Q: What does SevenNet-l3i5 (machine-learned potential) give for high-pressure clinoenstatite (MgSiO3) (C2/c)?
A: The volume per atom is 10.5 Å3/atom.
Experimentally, MgSiO3 (Pbca) has a volume of 10.39 Å³/atom (diffraction).

Task: estimate the AM05 result for Mg2WMoN4 (P-6m2).
Answer: volume per atom 9.7 Å3/atom

Q: What does DFT-r2SCAN give for BaCaRh₄In₂ (#10) (+2.4% biaxial strain in the (001) plane)?
A: The volume per atom is 25.1 Å3/atom.

Q: What does AM05 give for CdSe (Fm-3m) (+5.4% shear strain between [110] and [001])?
A: The calculated bandgap energy is 0.00 eV.
Measurements on unstrained CdSe (hexagonal, P63mc) find a band gap of 1.8 eV.

Task: estimate the MGGAC result for CaTiSeO₆ (#163).
Answer: me* 1.17 mₑ

Task: estimate the CHGNet 0.3.0+D3(BJ) (machine-learned potential) result for aluminium telluride (#109) (+2.4% uniaxial strain along [110]).
Answer: energy difference ΔE with respect to the unstrained lattice 0.301 meV atom⁻¹ and axial stress under uniaxial loading (tensile positive) 0.198 GPa

Task: estimate the DFT-PBEsol result for Hf₂Co₃NiSi₄ (#21).
Answer: ΘD (elastic) 479.2 K

Task: estimate the r2SCAN+D3(BJ) result for In3Se4 (R-3m) (at 3 GPa).
Answer: length of lattice vector a 3.945 Å, c 36.90 Å, D_calc 6.615 g/cc, mean nearest-neighbour distance 2.698 Å, shortest In–X distance (X in the first shell) 2.625 Å and maximum first-shell In–neighbour separation r_max 2.795 Å
Measurements on In3Se4 (layered rhombohedral, R-3m) at ambient pressure find a = 3.964, c = 39.59 Å.

Task: estimate the PBEsol+U result for tetragonal rutile vanadium dioxide (+1.5% shear strain between [001] and [100]).
Answer: energy difference ΔE with respect to the unstrained lattice 0.578 meV atom⁻¹

Task: estimate the RPA@PBEsol result for B2 CoFe (remark: doubtful: it includes the strain energy of another functional's geometry).
Answer: formation enthalpy -0.13 eV/atom

Task: estimate the DFT-HSE06 result for Ca₃Ga₂O₆ (#139) (+1% uniaxial strain along [100]).
Answer: optical reflectance for 589 nm light 9.326 %, index of refraction at 589 nm 1.879, 589 nm extinction coefficient 0.000, index of refraction at 193 nm 2.174 and 193 nm extinction coefficient 0.235

Task: estimate the PBEsol+SOC result for NpOSe (P4/nmm) (+2.4% uniaxial strain along [100]).
Answer: maximum atom-resolved spin moment 2.806 μB and maximum magnitude of the site-projected orbital moment 2.417 μB